Computed values

Task: estimate the r2SCAN+rVV10 result for tetragonal Ga2Te5 in #87.
Answer: density 5.87 g cm⁻³, energy above the convex hull of competing phases -15 meV per atom and cohesion energy 2.94 eV atom⁻¹
As measured, Ga2Te5 (I4/m) has a density of 5.85 g/cm³ (tetragonal, single crystal, directly measured density).

Task: estimate the r2SCAN+U result for trigonal LaMnRhO4 in #143 (remark: the magnetic order is undecided).
Answer: maximum atomic magnetic moment μ_max 4.18 μ_B, saturation magnetisation μ_0M_s 0.08 T and energy gain of the FM state over the most stable alternative spin configuration -81 meV per magnetic atom

Q: What does r2SCAN give for triclinic Ga2V5S8 in #1?
A: The formation energy from the elements is -1.08 eV atom⁻¹.

Q: What does r2SCAN give for hexagonal Tm2S3 in #193?
A: The formation energy from the elements is -2.26 eV atom⁻¹.

Q: What does r2SCAN give for NbFe2Rh3 in P4/mmm (remark: the magnetic order is undecided)?
A: The net spin moment is 1.01 Bohr magnetons per atom.

Task: estimate the r2SCAN+U result for Gd3TiO6 in R3.
Answer: net spin moment 0.00 Bohr magnetons per atom

Task: estimate the r2SCANh result for tetragonal MgH2.
Answer: H2 removal energy averaged over the entire H2 content 0.82 eV per molecule and maximum mass loss as H2 7.66 %

Q: What does r2SCAN give for tetragonal NbO(PO4) in #115?
A: The V/N is 12.0 Å³/atom.
In the lab, NbO(PO4) (P4/n) shows a volume of 11.97 Å³/atom (diffraction).

Q: What does r2SCAN give for triclinic Be8Ni9Cr13Sn2O40 in #2?
A: The density is 5.16 g cm⁻³, the cohesion energy is 5.42 eV atom⁻¹ and the total DOS at the Fermi energy is 0.077 per eV per atom.

Q: What does r2SCAN give for ZnSiO3 in I-4m2?
A: The formation energy from the elements is -2.37 eV atom⁻¹.
As measured, ZnSiO3 (phase not stated) has a formation enthalpy of -306.95 kcal/mol (298 K).

Task: estimate the diffusion Monte Carlo on cohesion (with LDA's fixed nodes, against r2SCAN) result for monoclinic BaSc2Se4 in #10.
Answer: ΔE_coh (DMC − DFT) -0.01 eV atom⁻¹

Q: What does r2SCAN+U give for monoclinic Fe17O24 in #6?
A: The computed smallest direct band-gap energy Eg,dir is 0.73 eV.